DFT results

CHfSZr [P-6m2] by PBEsol => phonon-limited resistivity at 300 K 13 μΩ cm
Pd5SSc [P4/mmm] by PBEsol => phonon-limited resistivity at 300 K 44 μΩ cm
SiW6Zn [Pm-3] by r2SCAN => phonon-limited resistivity at 300 K 22 μΩ cm
Mo2NiRu [P4/mmm] by r2SCAN => phonon-limited resistivity at 300 K 13 μΩ cm
Ni6Zn2N [P4/mmm] by PBEsol => phonon-limited resistivity at 300 K 54 μΩ cm
TiNb5N6 [R32] by r2SCAN => phonon-limited resistivity at 300 K 31 μΩ cm
NbIn [P21/m] by r2SCAN => phonon-limited resistivity at 300 K 25 μΩ cm
InS2Ta [P-6m2], +2.4% uniaxial deformation along [0001], cell otherwise fixed by PBEsol => phonon-limited resistivity at 300 K 36 μΩ cm
AgIrPt2 [Pmmm] by r2SCAN => phonon-limited resistivity at 300 K 22 μΩ cm
Ge4TiV [F222] by PBEsol => phonon-limited resistivity at 300 K 23 μΩ cm
MgPd2SrZn [I-4m2] by r2SCAN => phonon-limited resistivity at 300 K 10 μΩ cm
Ga2Ni4ScZr [P-6m2], lattice parameters set to LaZrNi4Ga2 values by r2SCAN => phonon-limited resistivity at 300 K 34 μΩ cm
Ti3ZnB4 [Pmmm] by PBEsol => phonon-limited resistivity at 300 K 16 μΩ cm
Hf2Ru6B [Fm-3m], on the lattice of Nb2Ru6B by PBEsol => phonon-limited resistivity at 300 K 34 μΩ cm
Au5Ti [P-62m] by PBEsol => phonon-limited resistivity at 300 K 24 μΩ cm
MgNTi3 [Pm-3m] by PBEsol => phonon-limited resistivity at 300 K 32 μΩ cm
BaGa5 [P6/mmm] by PBEsol => phonon-limited resistivity at 300 K 38 μΩ cm
CaRuSn [P4/nmm] by PBEsol (remark: doubtful) => phonon-limited resistivity at 300 K 53 μΩ cm
Mo3Ta2 [I4/mmm], lattice parameters set to W2Mo3 values by PBEsol => phonon-limited resistivity at 300 K 4 μΩ cm; vs lab value: unstrained Mo0.6Ta0.4 (alloy, Im-3m): resistivity 21.2 μΩ cm (273 K, dc four-probe)
dititanium carbide (Ti2C) [P42/mnm] by r2SCAN => phonon-limited resistivity at 300 K 26 μΩ cm
Al2GaLaPd [Imm2] by r2SCAN => phonon-limited resistivity at 300 K 25 μΩ cm
Ta2Nb3HfC6 [P3m1] by r2SCAN => phonon-limited resistivity at 300 K 32 μΩ cm
CoIn3Ni2 [Cmmm] by PBEsol => phonon-limited resistivity at 300 K 11 μΩ cm
fcc Ir [Fm-3m], +1.6% biaxial strain in the (111) plane by PBEsol => phonon-limited resistivity at 300 K 5 μΩ cm; vs lab value: unstrained Ir (Fm-3m): resistivity 5.3 μΩ cm (293 K)